Computed values

rhombohedral Zr$_{2}$Be$_{2}$C$_{3}$ (R$\bar{3}$m, No. 166) | r²SCAN | D$_{calc}$: 5.35 g/cm³ | energy above the lowest-energy combination of other phases: 60 meV per atom | cohesive energy: 6.61 eV atom⁻¹ | density of states at the Fermi level: 0.09 per eV per atom
monoclinic FeCoP$_{2}$ (P2$_{1}$/m, No. 11) | r²SCAN | volume per atom: 11.2 Å^3/atom
Ti12N (P-31m), (0001) surface, slab: large | r²SCAN | E$_{ads}$(Cl) from r2SCAN: -3.11 eV | OH adsorption energy using the regularized-restored SCAN (r²SCAN) functional: -2.97 eV | atomic chlorine adsorption energy minus OH adsorption energy from the r²SCAN meta-GGA: -0.14 eV
Ta8W (I4/mmm) | r2SCAN+rVV10, quasi-harmonic to first order | average linear CTE at 300 K (r2SCAN): 6.2 ppm/°C | mean linear CTE (300–1000 K, r2SCAN): 6.4 ppm/°C | r2SCAN Grüneisen parameter γ at 300 K: 1.68 | α$_{V}$ B$_{T}$ (300 K, r²SCAN): 3.94 MPa/K
monoclinic Y$_{2}$Cu$_{5}$Be$_{2}$Al$_{3}$ (C2/m, No. 12) | r²SCAN | average energy of a set of vacancies: 1.74 eV
orthorhombic Ba$_{8}$Zr$_{5}$W$_{2}$O$_{24}$ (Cmmm, No. 65) | r²SCAN | formation energy from the elements: -3.31 eV atom⁻¹
NaY11C6 (R-3m) | r²SCAN (remark: the magnetic order is undecided) | maximum atomic magnetic moment μ$_{max}$: 0.10 Bohr magnetons | saturation magnetic polarisation J$_{s}$: 0.00 T | abs((N_↑ − N_↓)/(N_↑ + N_↓)) at E$_{F}$: 63 %
SnP2O7 (P-1), (001) surface, atoms: as cut | r2SCAN+rVV10 | VBM depth below vacuum (semi-local functional): 10.72 eV | CBM depth below vacuum (semi-local functional): 5.60 eV
cubic PaRu$_{2}$In(210) surface (Fm$\bar{3}$m, No. 225) | r2SCAN+rVV10 (remark: perhaps lowered by a distortion) | surface energy γ: 1.54 J m-2
IrSbS3 (Pnma) | r2SCAN+rVV10 | magnetic moment per atom: 0.00 μ_B/atom
trigonal C$_{4}$H (P$\bar{3}$m1, No. 164) | r2SCAN+rVV10 | volume per atom: 5.9 Å^3/atom
hexagonal LaPd$_{5}$ (P6/mmm, No. 191) | GGA-PBEsol | magnetic moment per atom: 0.00 μ_B/atom
B-type Gd$_{2}$Si$_{2}$O$_{7}$ | r2SCAN+U ΔSCF, scaled to measurement | estimated E$_{abs}$ (Ce³⁺, lowest 4f→5d): 3.64 eV
monoclinic Sr$_{3}$GeI$_{2}$ (C2/m, No. 12) | r2SCAN+rVV10 | volume per atom: 37.9 Å^3/atom
hexagonal LaNi$_{2}$Al$_{3}$(10$\bar{1}$0) surface (P6/mmm, No. 191), no spin | r²SCAN | surface energy γ: 1.33 J m-2
cubic SiO$_{2}$ (Ia$\bar{3}$d, No. 230) | HSE | theoretical smallest valence-to-conduction band separation at the same k-point: 7.61 eV [experiment: SiO2 (P42/mnm): optical gap = 8.75 eV (single crystal, 290 K, optical absorption threshold)]
monoclinic CdGa$_{7}$Al$_{7}$PbAs$_{16}$ (C2, No. 5) | HSE | D$_{calc}$: 4.81 g/cm³ | energy above the lowest-energy combination of other phases: 30 meV per atom
orthorhombic Ti$_{20}$Ga$_{7}$Sn$_{8}$ (Cmcm, No. 63) | r²SCAN | volume per atom: 17.6 Å^3/atom
hexagonal NbSi$_{2}$N$_{4}$ (P6$_{3}$/mmc, No. 194) | r²SCAN | magnetic moment per atom: 0.00 μ_B/atom
triclinic Rb$_{3}$LiHf$_{11}$Te$_{24}$ (P$\bar{1}$, No. 2) | r2SCAN+rVV10 | volume per atom: 34.1 Å^3/atom
tetragonal PbZn$_{8}$Be$_{23}$Te$_{32}$ (P$\bar{4}$2m, No. 111) | r²SCAN | magnetic moment per atom: 0.00 μ_B/atom
tetragonal TiAl$_{2}$Ge(110) surface (I4/mmm, No. 139) | r²SCAN | surface energy γ: 1.31 J m-2
tetragonal Li$_{3}$Zn$_{4}$VS$_{8}$(103) surface (P$\bar{4}$, No. 81) | r²SCAN | surface energy γ: 0.47 J m-2
trigonal MgZn$_{4}$S$_{5}$ (P3m1, No. 156) | r²SCAN | B$_{0}$: 74 GPa